| crystal | space group | case | method | remark | result | experiment |
|---|---|---|---|---|---|---|
| TiAl2ZnN4 | Pc | - | DD-r²SCANH with spin-orbit coupling | - | excess of the least direct gap over the band gap by DD-r2SCANH 0.34 eV | - |
| PbPdTi | Fmm2 | (101) surface plane | r²SCAN | may be polar | surface energy 1.34 J/m² | - |
| Re2WHfN6 | Amm2 | (231) surface plane | r²SCAN | - | surface energy 2.44 J/m² | - |
| ordered WSe1.5S0.5 | R3m | - | HSE | - | calculated least direct gap 1.10 eV | - |
| Zn3Ni3Ge4 | Im-3m | (110) surface plane, NM calculation | r²SCAN | - | surface energy 1.16 J/m² | - |
| TaCoNiB2 | I-4m2 | - | r²SCAN | - | density 11.19 g/cm³; cohesive energy 6.47 eV/atom; states at Fermi level 0.382 per eV per atom | - |
| ScCuO3 | Pnma | - | r²SCAN+U | - | bulk modulus 196 GPa | - |
| SnPt2Sc2Te | I-42d | (110) surface plane | r²SCAN | - | surface energy 1.29 J/m² | - |
| CaMg2WN4 | Pmn21 | - | r²SCAN | without LO-TO splitting | highest zone-center phonon 924 cm⁻¹ | - |
| SnP | I4mm | - | r²SCAN | - | resistivity at 300 K of a square wire 8 nm wide in r2SCAN 17.1 μΩ cm | - |
| ZnCu5O8 | I-4m2 | - | r²SCAN+U | - | volume 10.0 Å³ per atom | - |
| PdLi | P-6m2 | - | r²SCAN | - | volume 13.7 Å³ per atom | volume 13.85 Å³/atom (diffraction) |
| BaGe2Te5 | Fd-3m | - | r²SCAN+rVV10 | - | calculated least direct gap 0.70 eV | - |
| Ti3GeO8 | P-4m2 | (100) surface | r²SCAN+rVV10 | - | surface energy 1.12 J/m² | - |
| LaKTe2 | R-3m | - | r²SCAN+rVV10 | - | bulk modulus 29 GPa | - |
| HfNbV4 | F-43m | - | r²SCAN | - | volume 15.6 Å³ per atom | - |
| Al6Zn8Cu3Ca2 | Cmcm | (001) surface plane | r²SCAN | - | surface energy 1.10 J/m² | - |
| Li4TeO5 | I4/m | - | r²SCAN | - | calculated least direct gap 3.80 eV | - |
| Be4CuO4F | P-3m1 | - | r²SCAN+U | - | volume 7.8 Å³ per atom | - |
| VNa5S4 | P21/m | temperature: 300 | Boltzmann equation in r²SCAN | - | mean width of the phonons, as a share of their frequency, at 300 K by the Boltzmann equation in r2SCAN 9.32 % | - |
| LaAsO | I41/amd | - | r²SCAN | - | bulk modulus 74 GPa | - |
| GeB2As4O11 | C2 | (401) surface plane | r²SCAN | perhaps lowered by a distortion | surface energy 0.41 J/m² | - |
| Ge2Se3 | P63/mmc | - | vdW-DF-cx | - | magnetic moment 0.00 μB per atom | - |
| Pb2MgWO6 | Pa-3 | (100) surface | r²SCAN | perhaps lowered by a distortion | surface energy 0.63 J/m² | - |
| GaAl5Te9 | Cm | - | r²SCAN | - | volume 32.7 Å³ per atom | - |
| Mg2LiSbP | Immm | - | r²SCAN, from the optical spectrum | - | plasma energy of the free electrons 3.73 eV | - |
| Zr2CBr2 MXene | - | - | r²SCAN+D4 | - | density 5.79 g/cm³; energy above competing phases -98 meV/atom; states at Fermi level 0.22 per eV per atom | - |
| BiGd3O3 | C2/m | - | r²SCAN | - | shear modulus 44 GPa; Young's modulus 114 GPa | - |
| Sr6La2Al5Ta3O24 | R-3m | - | r²SCAN | - | formation energy -3.41 eV per atom | - |
| Cs2RbAsTe3 | C2/c | (210) surface | r²SCAN+rVV10 | - | surface energy 0.24 J/m² | - |
| Bi5Ti3K3Te | P-6m2 | - | r²SCAN+rVV10 | - | volume 31.5 Å³ per atom | - |
| AlPd6Ca2 | Fm-3m | - | r²SCAN | - | shear modulus 18 GPa; Young's modulus 50 GPa | - |